{"formula": "LaVO₄ (001)", "sg": "I4₁/a", "case": "11.9 Å film", "xc": "DFT-HSE06", "E_vac − E_VBM [eV]": 7.82}
{"formula": "LaCuO₃", "sg": "R3̄c", "xc": "DFT-r2SCAN", "density of states N(E) averaged over approximately EF ± 0.4 eV [states/eV per atom]": 0.238}
{"formula": "ordered In₀.₅Ga₀.₅Sb (100)", "sg": "Pmn2₁", "case": "11.1 Å film", "xc": "DFT-HSE06", "theoretical minimum direct band gap [eV]": 1.136, "expt.": "bulk In0.5Ga0.5Sb (alloy, F-43m): band gap 0.43 eV"}
{"formula": "CoPdSi", "sg": "P4/nmm", "xc": "BEEF-vdW", "remark": "doubtful: it includes the strain energy of another functional's geometry", "ΔEf [eV/atom]": -0.49}
{"formula": "LaZrSbO₆ (112̄0)", "sg": "P312", "case": "5.4 Å film", "xc": "DFT-PBEsol", "E_vac − E_VBM [eV]": 6.52}
{"formula": "SnGe₂Si₄", "sg": "Imm2", "case": "neutral vacancy on the Sn sublattice (next to 2 Ge and 2 Si), 28-atom cell, from the pure elements", "xc": "vdW-DF2", "remark": "doubtful: it includes the strain energy of another functional's geometry", "defect formation energy [eV]": 1.02}
{"formula": "Y₇Pt₂Se₂", "sg": "Imm2", "case": "neutral vacancy on the Pt sublattice, 33-atom cell", "xc": "r2SCAN+SOC", "density of states N(E) averaged over approximately EF ± 0.4 eV [states/eV per atom]": 0.801}
{"formula": "Zr2AuB2", "sg": "Cmmm", "xc": "MVS", "density of states N(E) averaged over approximately EF ± 0.2 eV [states/eV per atom]": 0.485}
{"formula": "Co₄Pd", "sg": "P3̄m1", "xc": "MEAM (force field)", "min. optical phonon freq. at Γ (imag. as negative) [cm-1]": 47.77}
{"formula": "LiInSi₂O₆", "sg": "C2/c", "case": "Ga incorporated on the Si sublattice, 1 in 8", "xc": "DFT-PBEsol", "remark": "doubtful", "substitution energy E_sub [eV]": 5.59}
{"formula": "Cu₂CrS₄", "sg": "P4̄2m", "xc": "r2SCAN+rVV10", "remark": "doubtful", "directionally averaged hole effective mass (harmonic mean) [m0]": 0.771}
{"formula": "Ca2Mn2P2N", "sg": "C2/m", "case": "(010) surface, 7.4 Å film", "xc": "DFT-r2SCAN", "remark": "doubtful", "surface energy per unit area [J/m^2]": 1.11}
{"formula": "Pd4In3Al", "sg": "P4/mmm", "xc": "DFT-r2SCAN", "lattice parameter along the a axis [Å]": 3.138, "c [Å]": 13.51}
{"formula": "Pd₂NiAu (112̄0)", "sg": "R3̄m", "case": "5.5 Å film", "xc": "HSE12s", "remark": "doubtful", "electron work function [eV]": 4.46}
{"formula": "ordered In₀.₂Al₀.₈N", "sg": "I4̄", "xc": "DFT-HSE06", "theoretical minimum direct band gap [eV]": 4.156, "expt.": "In0.2Al0.8N (alloy, P63mc): band gap 4.44 eV (film, in the basal plane, 300 K, spectroscopic ellipsometry)"}
{"formula": "ordered K₀.₅Li₀.₅CuCl₂ (001)", "sg": "I222", "case": "4.0 Å film", "xc": "DFT-HSE06", "E_vac − E_VBM [eV]": 6.47}
{"formula": "ZnGeAs₂", "sg": "P4̄m2", "case": "In incorporated on the Ge sublattice, 1 in 8", "xc": "DFT-r2SCAN", "remark": "doubtful", "density of states N(E) averaged over approximately EF ± 0.4 eV [states/eV per atom]": 0.206}
{"formula": "Ca2MnBr6", "case": "sheet", "xc": "r2SCAN+rVV10", "maximum atom-resolved spin moment [Bohr magnetons]": 4.632}
{"formula": "Sc4Pt2CuZn", "sg": "R-3m", "xc": "DFT-r2SCAN", "density of states N(E) averaged over approximately EF ± 0.2 eV [states/eV per atom]": 0.552}
{"formula": "In₃SbS₆ (010)", "sg": "P2₁/m", "case": "5.8 Å film", "xc": "DFT-HSE06", "theoretical band-gap energy [eV]": 1.55}
{"formula": "NaCa₃RuO₆", "sg": "R3̄c", "case": "Ir incorporated on the Ru sublattice, 1 in 4", "xc": "DFT-PBEsol", "remark": "not the ground state; doubtful", "substitution energy E_sub [eV]": 0.84}
{"formula": "ordered Na₀.₅Li₀.₅NbSe₂", "sg": "P3̄m1", "case": "neutral vacancy on the Nb sublattice, 32-atom cell, from the pure elements", "xc": "DFT-r2SCAN", "defect formation energy [eV]": 3.94}
{"formula": "BiSbSTe2", "sg": "Cm", "xc": "PET-OMat-S+D3(BJ) (machine-learned potential)", "mean atomic volume [A^3/atom]": 29.9}
{"formula": "SrMgAg₂Zn₂ (112̄0)", "sg": "P3̄m1", "case": "9.0 Å film", "xc": "PET-MAD-S 1.6 (machine-learned potential)", "surface energy per unit area [J/m^2]": 0.85}